Calculated properties

[r2SCAN+D3(BJ)] Sc4La2P2S [Cm]: ΔHf = -1.23 eV atom⁻¹
[LAK] InTa7 [Cmmm], at 6 GPa: D(E) averaged from about 0.2 eV below to about 0.2 eV above EF = 0.726 states/eV per atom
[MN15-L] tetragonal Cr2B, +2% uniaxial strain along [001]: D(E) averaged from about 0.2 eV below to about 0.2 eV above EF = 0.711 states/eV per atom
[HSE06+BSE] PbSrH2O2ClBr [P3m1], -0.8% uniaxial strain along [11-20]: refractive index at λ = 589 nm from the Bethe–Salpeter equation = 2.131
[GGA-PBEsol] Bi3AsS3 [P2_1/m]: a = 8.063 Å, unit-cell edge length b = 4.121 Å, c-axis length = 11.31 Å, mass per unit volume = 7.160 g/cm^3, average nearest-neighbor distance ⟨dNN⟩ = 2.715 Å, angle β between the conventional lattice vectors a and c = 100.1 degrees
[r²SCAN] DyZnSi [P-6m2]: magnetic moment per atom = 1.69 μB/atom
[GGA-PBEsol] CaLi2AsP [Fmm2], I4mm order (remark: doubtful: it relaxed to a cell whose proportions differ from the given one's by over 8%): D(E) averaged from about 0.4 eV below to about 0.4 eV above EF = 0.200 states/eV per atom
[r²SCAN] ordered AlP0.4As0.2Sb0.4 [I-4m2]: elastic-constant Debye temperature TD = 389.7 K
[GGA-PBEsol] antifluorite Mg2Si, +1.6% uniaxial strain along [111]: cell volume per atom = 21.3 Å3/atom; vs measured: unstrained Mg2Si (Fm-3m): volume = 21.22 Å³/atom (diffraction)
[r²SCAN] Mg3CuN [Pm-3m]: ΔHf = -0.32 eV atom⁻¹
[OFR2] SnPdS2Te [C2/m]: hole effective mass (harmonic mean over directions) = 0.780 m_0
[LDA] antiperovskite Sc3InN [Pm-3m], at 1.5 GPa: D(E) averaged from about 0.2 eV below to about 0.2 eV above EF = 0.472 states/eV per atom
[HSE] IrCo5 [P-62m] (remark: doubtful: it includes the strain energy of another functional's geometry): ΔHf = 0.06 eV atom⁻¹
[TASK] ZnAg2SiTe4 [I-4] (remark: doubtful): conduction-band effective mass = 0.35 m_0
[GGA-PBEsol] SnCoCu2S4 [Fmm2], -1% uniaxial strain along [010]: a = 7.528 Å, unit-cell edge length b = 7.485 Å, c-axis length = 10.54 Å, mass per unit volume = 4.842 g/cm^3, average nearest-neighbor distance ⟨dNN⟩ = 2.250 Å, shortest center-to-vertex distance in the S coordination polyhedron = 2.202 Å; vs measured: unstrained SnCoCu2S4 (tetragonal, I-42m): density = 4.577 g/cm³ (calculated from lattice parameters, X-ray)
[GGA-PBEsol] ordered Hf0.5Zr0.5GeO4 [C2/m]: conduction-band effective mass = 0.35 m_0
[PBE0] Mg2SiS4 [P-3m1], +1% uniaxial strain along [11-20]: theoretical band gap = 4.07 eV
[MS-PBEl] Co4Sc5Sb [P4/mmm], spins alternating (110) planes: magnetic moment per atom = 0.00 μB/atom
[r²SCAN] Ti3Se4 [C2/m]: theoretical band gap = 0.00 eV; vs measured: band gap = 0 eV (metallic, no gap)
[HSEsol] ZrVS2Se2 [P-6m2], on the lattice of MoVS2Se2: magnetic moment per atom = 0.18 μB/atom
[HSE] AlB3N4 [Cm]: theoretical band gap = 3.82 eV
[vdW-DF2] MoV2O6 [P-31m], on the lattice of Ta2MoO6 (remark: doubtful: the average over energy may be far from the value at the Fermi level itself, and can even change the other way): D(E) averaged from about 0.2 eV below to about 0.2 eV above EF = 0.515 states/eV per atom
[MVS] Ga3Co2Fe [P4/mmm], +3% biaxial strain in the (001) plane (remark: doubtful: the cells may be in different spin or electronic states, so their differences needn't come from the stated change): D(E) averaged from about 0.2 eV below to about 0.2 eV above EF = 0.825 states/eV per atom, spin polarisation in the vicinity of the Fermi level = -34.34 %, maximum local spin moment = 2.271 μ_B
[HSE06+D3(BJ)] KrF3 [P2_1/c], at 1.5 GPa: theoretical minimum direct band gap = 4.914 eV